Task: estimate the r2SCAN meta-GGA result for barium at the thorium position in ThSbTe (P4/nmm) (1/8 substitution).
Answer: lattice constant a 4.460 Å, lattice constant c 9.304 Å, mean distance from the doped site to its 9 nearest neighbours 3.438 Å and change in volume per atom 1.864 %

Q: What does DFT (PBEsol) give for Sb(Se) (site 1 of 2) in lithium gallium selenide (Pna21) (1 out of 16)?
A: The lattice constant a is 6.988 Å, the lattice constant b is 8.338 Å, the lattice constant c is 6.535 Å, the mean distance from the doped site to its 4 nearest neighbours is 2.756 Å and the change in volume per atom is 1.572 %.

Task: estimate the r2SCAN meta-GGA result for HfZr3Si4S4 (I4mm).
Answer: lattice constant a 5.002 Å and lattice constant c 16.28 Å

Task: estimate the DFT-LDA result for Pt (Fm-3m).
Answer: lattice constant a 3.888 Å, density 22.05 g/cm³, mean distance to the nearest neighbour 2.749 Å and shortest distance between two atoms 2.749 Å
Experimentally, Pt (Fm-3m) has a = 3.916 Å (fcc, 293 K) and a density of 21.45 g/cm³ (pure).

Q: What does DFT (PBEsol) give for Sb substituting for S in MnS (R-3m) (1 in 14)?
A: The lattice constant a is 3.557 Å, the lattice constant c is 8.720 Å and the mean distance from the doped site to its 6 nearest neighbours is 2.721 Å.

Q: What does DFT (PBE) give for Fe3 Pt3 Sc1 Ta1 (P-4m2) (with -1% equibiaxial strain applied parallel to (001))?
A: The lattice constant a is 3.809 Å and the lattice constant c is 8.024 Å.

Q: What does r2SCAN meta-GGA give for Hf2 N5 Ti1 Zr2 (R3m)?
A: The lattice constant a is 3.183 Å and the lattice constant c is 38.96 Å.

Task: estimate the DFT (PBEsol) result for P substituting for S (site 2 of 2) in 4H-ZnS (P63mc) (1 in 16).
Answer: lattice constant a 3.777 Å, lattice constant c 12.48 Å, mean distance from the doped site to its 4 nearest neighbours 2.304 Å and change in volume per atom -0.006 %

Q: What does rev-vdW-DF2 give for Si(Sb) (site 1 of 2) in GST124 (R3m) (1 out of 8)?
A: The lattice constant a is 4.230 Å, the lattice constant c is 41.38 Å, the mean distance from the doped site to its 6 nearest neighbours is 2.978 Å and the change in volume per atom is -1.995 %.

Task: estimate the r2SCAN meta-GGA result for O(N) (next to 3 In and 1 Sc) in Ga1 In1 N4 Sc2 (P3m1) (1 out of 16).
Answer: lattice constant a 3.471 Å, lattice constant c 10.73 Å, mean distance from the doped site to its 4 nearest neighbours 2.176 Å and change in volume per atom 0.554 %

Q: What does DFT (PBE) give for Fe substituting for Ni in C16 Zr2Ni (I4/mcm) (1 in 8)?
A: The lattice constant a is 6.465 Å, the lattice constant c is 5.299 Å, the mean distance from the doped site to its 10 nearest neighbours is 2.718 Å and the change in volume per atom is 0.032 %.

Task: estimate the DFT (PBE) result for Al1 As1 In2 Sb2 (P3m1).
Answer: lattice constant a 4.495 Å and lattice constant c 10.97 Å

Task: estimate the DFT (PBEsol) result for tribarium silicate (I4/mcm).
Answer: lattice constant a 7.221 Å, lattice constant c 11.22 Å, density 5.907 g/cm³, mean distance to the nearest neighbour 2.109 Å and mean distance from Si to its 4 nearest neighbours 1.648 Å
When Ba3SiO5 (I4/mcm) is measured, a = 7.302, c = 11.218 Å (diffraction).

Q: What does DFT (PBEsol) give for Sb(Si) (next to 4 Ni, 1 Pd, 1 Pt and 4 Si) in Ni1 Pd2 Pt1 Si4 (P4mm) (biaxial ε∥ = -2.4% on (001), 25% Sb)?
A: The lattice constant a is 3.232 Å, the lattice constant c is 10.84 Å, the mean distance from the doped site to its 10 nearest neighbours is 2.813 Å and the change in volume per atom is 8.232 %.

Q: What does DFT (PBEsol) give for Fe1 Ga2 Hf6 (P-62m)?
A: The lattice constant a is 7.699 Å and the lattice constant c is 3.283 Å.

Task: estimate the DFT (PBE) result for Cs1 La1 Te3 Zn1 (Cmcm).
Answer: lattice constant a 4.601 Å, lattice constant b 17.26 Å, lattice constant c 12.25 Å, density 4.916 g/cm³, mean distance to the nearest neighbour 2.996 Å and mean distance from La to its 6 nearest neighbours 3.228 Å
Experimentally, Cs1 La1 Te3 Zn1 (Cmcm) has a = 4.536, b = 16.62, c = 12.085 Å (153 K, diffraction, on the paper's own axes) and a density of 5.248 g/cm³ (orthorhombic, 153 K, calculated from X-ray cell).

Task: estimate the DFT (PBE) result for cobalt aluminide (C2/m).
Answer: lattice constant a 8.469 Å, lattice constant b 3.856 Å, lattice constant c 4.942 Å, density 5.901 g/cm³, mean distance to the nearest neighbour 2.427 Å and β of the conventional cell 116.0 °
In experiments on Co0.4989Al0.4989 (alloy, B2, Pm-3m), the density is 6000 kg/m³, or 6 g/cm³ (polycrystal).

Task: estimate the DFT (PBE) result for Ag1 As2 Cu1 Mg2 (P-4m2).
Answer: lattice constant a 4.061 Å, lattice constant c 6.629 Å, density 5.618 g/cm³, mean distance to the nearest neighbour 2.694 Å and shortest distance between two atoms 2.689 Å

Q: What does DFT (PBEsol) give for Ge1 Pd1 Pt1 Si1 (P21/m)?
A: The lattice constant a is 5.617 Å, the lattice constant b is 3.607 Å, the lattice constant c is 6.080 Å, the density is 10.84 g/cm³, the mean distance to the nearest neighbour is 2.446 Å and the β of the conventional cell is 90.01 °.

Task: estimate the DFT (PBE) result for Fe2 Ni1 (P-3m1).
Answer: lattice constant a 4.028 Å, lattice constant c 2.461 Å, density 8.180 g/cm³, mean distance to the nearest neighbour 2.453 Å and shortest distance between two atoms 2.448 Å

Q: What does DFT (PBEsol) give for Cu(Mg) (6-fold site) in α-magnesium antimonide (-1.5% biaxial strain in the (0001) plane, 1/27 doping)?
A: The lattice constant a is 4.484 Å, the lattice constant c is 7.225 Å, the mean distance from the doped site to its 6 nearest neighbours is 2.694 Å and the change in volume per atom is -0.043 %.

Task: estimate the DFT (PBEsol) result for MnBi (P63/mmc).
Answer: lattice constant a 4.225 Å, lattice constant c 5.627 Å, density 10.07 g/cm³, mean distance to the nearest neighbour 2.815 Å and shortest distance between two atoms 2.814 Å
Experiment gives it a = 4.309, c = 6.132 Å (NiAs type) and a density of 8.8 g/cm³ (hexagonal).

Q: What does DFT (PBE) give for S(O) in a sheet of Cl1 H3 O1 (1 out of 4) (remark: doubtful)?
A: The lattice constant a is 4.839 Å, the lattice constant b is 5.523 Å, the height between the outermost atoms is 3.409 Å and the change in area per atom is -10.33 %.

Q: What does DFT (PBEsol) give for Al1 Ga2 N3 (P3m1) (+4.5% biaxial epitaxial strain on (0001), i.e. {111} referred to the cubic parent cell)?
A: The lattice constant a is 3.294 Å and the lattice constant c is 7.583 Å.